Calculated properties

With DFT-r2SCAN, we obtain for Mo2Sn2C (P63/mmc) a mean density of states in a window of roughly ±0.2 eV centred on E$_{F}$ of 0.468 states/eV per atom.
Calculations on trigonal ordered Hf$_{0.25}$Zr$_{0.75}$Sb$_{0.5}$P$_{0.5}$ (P3m1) (-0.5% (10-10) biaxial strain) with vdW-DF yield a mean density of states in a window of roughly ±0.2 eV centred on E$_{F}$ of 0.257 states/eV per atom.
Calculations on tetragonal Mn$_{8}$Sn (I4/mmm) (+2% axial strain in the [001] direction) with DFT-HSE06 yield a mean density of states in a window of roughly ±0.2 eV centred on E$_{F}$ of 0.486 states/eV per atom, a strain-induced change in total energy of 3.145 meV/atom and a tension-positive uniaxial stress of 4.424 GPa.
Calculations on YNi2Ga (P63/mmc) (-4.5% biaxial strain in the (0001) plane) with DFT-HSE06 yield a mean density of states in a window of roughly ±0.2 eV centred on E$_{F}$ of 0.454 states/eV per atom.
Calculations on orthorhombic Co$_{2}$Pt (Cmcm) (-2.4% axial strain in the [100] direction) with DFT (LDA) yield a mean density of states in a window of roughly ±0.2 eV centred on E$_{F}$ of 0.800 states/eV per atom, a degree of spin polarisation around E$_{F}$ of -55.43 %, a maximum local spin moment of 1.711 μ_B, a magnetocrystalline anisotropy energy E$_{MCA}$ (positive favors an easy axis) of 0.398 meV/atom, an E$_{MCA}$/V (easy axis positive) of 5.446 MJ/m³ and an orbital magnetic moment μ$_{L}$ of the most magnetic species of 0.046 μ_B.
With DFT (LDA), we obtain for rhombohedral PbRhF$_{6}$ (R-3) (cell parameters taken from SnRhF$_{6}$) a mean density of states in a window of roughly ±0.2 eV centred on E$_{F}$ of 0.829 states/eV per atom, a degree of spin polarisation around E$_{F}$ of -58.90 % and a maximum local spin moment of 0.501 μ_B.
Calculations on tetragonal Sc$_{2}$ZrPd (P4/mmm) with DFT-PBEsol yield a mean density of states in a window of roughly ±0.2 eV centred on E$_{F}$ of 1.107 states/eV per atom and a mean Fermi speed of 3.028 10⁵ m/s.
With vdW-DF-cx, we obtain for C49 ZrSi$_{2}$ (+1% (010) biaxial strain) a mean density of states in a window of roughly ±0.2 eV centred on E$_{F}$ of 0.249 states/eV per atom.
Calculations on trigonal PtTe$_{2}$ (P-3m1) with DFT (LDA) yield a mean density of states in a window of roughly ±0.2 eV centred on E$_{F}$ of 0.441 states/eV per atom and a mean Fermi speed of 5.438 10⁵ m/s.
With DFT-r2SCAN, we obtain for Sb (Pm-3m) a mean density of states in a window of roughly ±0.2 eV centred on E$_{F}$ of 0.477 states/eV per atom and a mean Fermi speed of 16.10 10⁵ m/s.
With DFT-PBEsol, we obtain for hexagonal Ti$_{4}$MgSiC$_{2}$ (P-6m2) a mean density of states in a window of roughly ±0.2 eV centred on E$_{F}$ of 0.554 states/eV per atom, a Voigt–Reuss–Hill shear modulus of 68.96 GPa, an aggregate Young's modulus Y (VRH) of 175.5 GPa, an elastic stiffness constant C$_{11}$ of 269.7 GPa, an elastic stiffness constant C$_{12}$ of 76.11 GPa and an elastic stiffness constant C$_{13}$ of 57.68 GPa.
With SG4, we obtain for Ti2Ni3 (Cmcm) (+3% uniaxial strain along [100], other dimensions held) a mean density of states in a window of roughly ±0.2 eV centred on E$_{F}$ of 0.796 states/eV per atom, a strain-induced change in total energy of 8.753 meV/atom and a tension-positive uniaxial stress of 7.865 GPa.
Calculations on orthorhombic FeAlSi$_{2}$ (Cmcm) with vdW-DF3-opt2 yield a mean density of states in a window of roughly ±0.2 eV centred on E$_{F}$ of 0.363 states/eV per atom.
With GFN1-xTB (tight binding), we obtain for NbMoS4 (R3m) (remark: doubtful: it relaxed to a cell whose proportions differ from the given one's by over 8%) a mean density of states in a window of roughly ±0.2 eV centred on E$_{F}$ of 0.748 states/eV per atom.
Calculations on monoclinic Fe$_{3}$Se$_{4}$ (C2/m) with WC yield a mean density of states in a window of roughly ±0.2 eV centred on E$_{F}$ of 0.860 states/eV per atom, a degree of spin polarisation around E$_{F}$ of -18.79 % and a maximum local spin moment of 1.115 μ_B. When it is measured, the ordered moment is 2.27 μB (monoclinic Cr3S4 type, powder, for Fe, 4.2 K, neutron diffraction).
Calculations on monoclinic Pd$_{3}$Se$_{4}$ (C2/m) with DFT-HSE06 yield a mean density of states in a window of roughly ±0.2 eV centred on E$_{F}$ of 0.341 states/eV per atom.